Computed values

Task: estimate the SevenNet-l3i5 (machine-learned potential) result for CaMg2Bi2 [P-3m1].
Answer: shear modulus (Hill average) 12.97 GPa, Young's modulus (Hill average) 34.67 GPa, elastic constant C11 51.24 GPa, elastic constant C12 28.73 GPa, elastic constant C13 25.65 GPa and elastic constant C33 55.70 GPa

Task: estimate the DFT (r2SCAN) result for MgHg4S5 [I-4m2] (on the lattice of CdHg4S5).
Answer: shear modulus (Hill average) 16.72 GPa, Young's modulus (Hill average) 45.36 GPa, elastic constant C11 81.42 GPa, elastic constant C12 31.05 GPa and elastic constant C13 46.53 GPa

Q: What does PET-OMAD-S (machine-learned potential) give for rhombohedral CsLaAsCl [R3m]?
A: The shear modulus (Hill average) is 13.28 GPa, the Young's modulus (Hill average) is 34.31 GPa, the elastic constant C11 is 54.03 GPa, the elastic constant C12 is 19.43 GPa, the elastic constant C13 is 17.44 GPa and the elastic constant C33 is 36.00 GPa.

As measured, GaSb (cubic, F-43m) has a Young's modulus of 76 GPa (298 K). As measured, GaSb (phase not stated) has a shear modulus of 34.2 GPa (isotropic average).
Q: What does DFT-PBE give for wurtzite GaSb [P63mc] (remark: doubtful)?
A: The shear modulus (Hill average) is 27.06 GPa, the Young's modulus (Hill average) is 67.89 GPa, the elastic constant C11 is 84.96 GPa, the elastic constant C12 is 32.62 GPa, the elastic constant C13 is 19.12 GPa and the elastic constant C33 is 103.0 GPa.

In experiments on GeTe (R3m), the shear modulus is 23.4 GPa (ultrasonic pulse-echo time of flight), the Young's modulus is 50.9 GPa (resonant ultrasound spectroscopy at room temperature), the Poisson's ratio is 0.27 (resonant ultrasound spectroscopy at room temperature), the longitudinal speed of sound is 3.3 km/s (polycrystal, resonant ultrasound spectroscopy) and the transverse speed of sound is 1.74 km/s (polycrystal, 300 K, resonant ultrasound).
Q: What does LAK give for cubic germanium monotelluride [Fm-3m]?
A: The shear modulus (Hill average) is 38.58 GPa, the Young's modulus (Hill average) is 89.00 GPa, the Poisson's ratio (Hill average) is 0.153, the longitudinal speed of sound in a polycrystal is 4.019 km/s and the transverse speed of sound in a polycrystal is 2.572 km/s.

As measured, CsPbBr3 (Pm-3m) has a C44 of 2.45 GPa (at 420 K, by inelastic neutron scattering, on a single crystal). As measured, CsPbBr3 (Pnma) has a Young's modulus of 15.8 GPa.
Task: estimate the DFT-PBEsol result for cubic perovskite cesium lead tribromide.
Answer: shear modulus (Hill average) 8.71 GPa, Young's modulus (Hill average) 23.06 GPa, elastic constant C11 52.40 GPa, elastic constant C12 6.44 GPa and elastic constant C44 3.93 GPa

Task: estimate the GFN1-xTB (tight binding) result for cubic In2PAs [F-43m].
Answer: shear modulus (Hill average) 19.05 GPa, Young's modulus (Hill average) 51.66 GPa, elastic constant C11 76.09 GPa, elastic constant C12 51.57 GPa and elastic constant C44 25.60 GPa

Q: What does SevenNet-0 (machine-learned potential) give for orthorhombic BFN [Amm2]?
A: The shear modulus (Hill average) is 63.25 GPa, the Young's modulus (Hill average) is 161.4 GPa, the Poisson's ratio (Hill average) is 0.276, the longitudinal speed of sound in a polycrystal is 5.774 km/s, the transverse speed of sound in a polycrystal is 3.210 km/s and the elastic Debye temperature is 441.1 K.

When SnS (Pnma) is measured, the shear modulus is 23.11 GPa (polycrystal, 97% dense, ultrasonic speeds), the Young's modulus is 39.6 GPa (ultrasonic pulse echo) and the Poisson's ratio is 0.37 (ultrasonic pulse echo).
Q: What does SevenNet-l3i5 (machine-learned potential) give for NaCl-type tin(II) sulfide?
A: The shear modulus (Hill average) is 21.99 GPa, the Young's modulus (Hill average) is 58.58 GPa, the elastic constant C11 is 123.3 GPa, the elastic constant C12 is 25.54 GPa, the elastic constant C44 is 12.02 GPa and the Poisson's ratio (Hill average) is 0.332.

Task: estimate the MACE-MPA-0 (machine-learned potential) result for Ga2Al2N3P [Cm].
Answer: shear modulus (Hill average) 63.69 GPa and Young's modulus (Hill average) 162.5 GPa

Q: What does PET-OMat-S (machine-learned potential) give for orthorhombic V2SnGe [Pmmm]?
A: The shear modulus (Hill average) is 50.29 GPa, the Young's modulus (Hill average) is 132.8 GPa, the Poisson's ratio (Hill average) is 0.320, the longitudinal speed of sound in a polycrystal is 5.055 km/s, the transverse speed of sound in a polycrystal is 2.599 km/s and the elastic Debye temperature is 341.4 K.

In experiments on ZnTe (F-43m), the shear modulus is 23.4 GPa and the Young's modulus is 61.1 GPa.
Task: estimate the DFT-PBE result for wurtzite ZnTe [P63mc].
Answer: shear modulus (Hill average) 22.09 GPa, Young's modulus (Hill average) 56.67 GPa, elastic constant C11 75.24 GPa, elastic constant C12 31.70 GPa and elastic constant C13 22.26 GPa

As measured, GeO2 (P42/mnm) has a shear modulus of 150.9 GPa (rutile, 293 K, Hill average of single-crystal elastic constants, ultrasonic pulse), a Young's modulus of 378 GPa (tetragonal), a C11 of 337.2 GPa (single crystal, ultrasonics), a C12 of 188.2 GPa (single crystal, ultrasonics), a C13 of 187.4 GPa (rutile structure, 298 K) and a C33 of 599.4 GPa (rutile structure, 298 K).
Q: What does PET-OMAD-S+D3(BJ) (machine-learned potential) give for rutile germania?
A: The shear modulus (Hill average) is 127.4 GPa, the Young's modulus (Hill average) is 323.7 GPa, the elastic constant C11 is 285.2 GPa, the elastic constant C12 is 198.9 GPa, the elastic constant C13 is 166.4 GPa and the elastic constant C33 is 540.3 GPa.

Q: What does PET-OMat-S (machine-learned potential) give for trigonal GaBP2 [P3m1]?
A: The shear modulus (Hill average) is 74.24 GPa, the Young's modulus (Hill average) is 179.2 GPa, the elastic constant C11 is 183.4 GPa, the elastic constant C12 is 53.11 GPa, the elastic constant C13 is 40.68 GPa and the elastic constant C33 is 297.6 GPa.

Q: What does DFT-PBEsol give for tetragonal SnGeSi14 [P-42m]?
A: The shear modulus (Hill average) is 56.50 GPa, the Young's modulus (Hill average) is 139.4 GPa, the elastic constant C11 is 144.7 GPa, the elastic constant C12 is 58.69 GPa and the elastic constant C13 is 58.74 GPa.

Task: estimate the PET-OMat-S (machine-learned potential) result for cubic ScFe2 [Fd-3m].
Answer: shear modulus (Hill average) 65.60 GPa, Young's modulus (Hill average) 157.9 GPa, elastic constant C11 165.6 GPa, elastic constant C12 50.25 GPa, elastic constant C44 71.49 GPa and Poisson's ratio (Hill average) 0.203